| Formula | Space group | System | Theory | Remark | Result | experimental value |
|---|---|---|---|---|---|---|
| double perovskite Sr2AlTaO6 | Fm-3m | Mo substituting for Al, 1 in 4 | HSE06 | - | calculated largest energy gap near the Fermi level 2.200 eV; calculated E_gap (HOMO-LUMO) 1.863 eV; net spin magnetization integrated over the cell 3 μ_B; largest local magnetic moment (spin contribution) 2.297 μ_B | - |
| MgTl2SnTe4 | I-42m | Al substituting for Sn, 1 in 4 | HSE06 | - | calculated largest energy gap near the Fermi level 0.883 eV; calculated E_gap (HOMO-LUMO) 0.000 eV | - |
| scheelite-type calcium molybdate | I4_1/a | Lu_Mo center, x_Lu = 12.5% | HISS | doubtful | calculated largest energy gap near the Fermi level 2.437 eV | undoped CaMoO4 (I41/a): band gap 3.87 eV (powder, optical band gap) |
| RbZn4P3 | R-3m | - | DD-r2SCANH | - | calculated largest energy gap near the Fermi level 1.268 eV; calculated E_gap (HOMO-LUMO) 1.268 eV | - |
| ordered Mg0.5Zn0.5S0.875Se0.125 | Pm | neutral V_S center (site 7 of 7), 32-atom simulation cell | r2SCAN+D3(BJ) | - | calculated largest energy gap near the Fermi level 1.719 eV; calculated E_gap (HOMO-LUMO) 1.719 eV | - |
| Cd6S5Se | C222 | - | PBEsol0 | - | calculated largest energy gap near the Fermi level 2.578 eV; calculated E_gap (HOMO-LUMO) 2.578 eV | - |
| SiO2 | Ibam | V substituting for Si (site 2 of 2), 1 in 12 | r2SCAN | doubtful | calculated largest energy gap near the Fermi level 2.810 eV | undoped SiO2 (phase not stated): band gap 9.0 eV (indirect) |
| 8H-zinc(II) sulfide | - | W_Zn center (site 4 of 4), 1 out of 24 | r2SCANh | - | calculated largest energy gap near the Fermi level 1.929 eV; calculated E_gap (HOMO-LUMO) 0.947 eV | undoped ZnS (8H, P63mc): band gap 3.83 eV |
| MgSiO3 post-perovskite | Cmcm | In substituting for Si, 1 in 12 | HISS | doubtful: the cell isn't fully relaxed | calculated largest energy gap near the Fermi level 7.317 eV; calculated E_gap (HOMO-LUMO) 0.143 eV; net spin magnetization integrated over the cell 1 μ_B; largest local magnetic moment (spin contribution) 0.154 μ_B | undoped MgSiO3 (enstatite, Pbca): band gap 8.8 eV (300 K, normal-incidence specular reflectance) |
| calcium carbonate-IIIb | P-1 | neutral V_C center (site 2 of 2), 40-atom simulation cell | r2SCAN+D3(BJ)-ATM | - | calculated largest energy gap near the Fermi level 3.717 eV; calculated E_gap (HOMO-LUMO) 3.717 eV | - |
| Al2 B3 N5 | I-4m2 | Si_B center (site 2 of 2), x_Si = 16.7% | mTASK | - | calculated largest energy gap near the Fermi level 3.689 eV; calculated E_gap (HOMO-LUMO) 0.000 eV | - |
| Pb3 S3 Sn2 Te2 | Cm | neutral V_Sn center (next to 4 S and 2 Te), 30-atom simulation cell | B1WC | doubtful | calculated largest energy gap near the Fermi level 0.789 eV | - |
| beta-arsenic(III) telluride | R-3m | - | evGW0@r2SCAN | doubtful | calculated largest energy gap near the Fermi level 0.432 eV; calculated E_gap (HOMO-LUMO) 0.432 eV | As2Te3 (C2/m): band gap 1.0 eV (298 K) |
| Ag1 At1 In2 Po3 | P1 | Al_In center (next to 4 Po), 1 out of 8 | HSE06 | - | calculated largest energy gap near the Fermi level 0.437 eV; calculated E_gap (HOMO-LUMO) 0.437 eV | - |
| chalcopyrite ZnSnAs2 | I-42d | Ta substituting for Zn, 1 in 8 | HSE12s | - | calculated largest energy gap near the Fermi level 0.280 eV; calculated E_gap (HOMO-LUMO) 0.000 eV | undoped ZnSnAs2 (I-42d): band gap 0.7 eV (polycrystal, thermal gap from Arrhenius slope of high-temperature conductivity) |
| Ag1 Ga1 S1 Te1 | I2_12_12_1 | - | r2SCAN+D3(BJ) | - | calculated largest energy gap near the Fermi level 1.103 eV; calculated E_gap (HOMO-LUMO) 1.103 eV | - |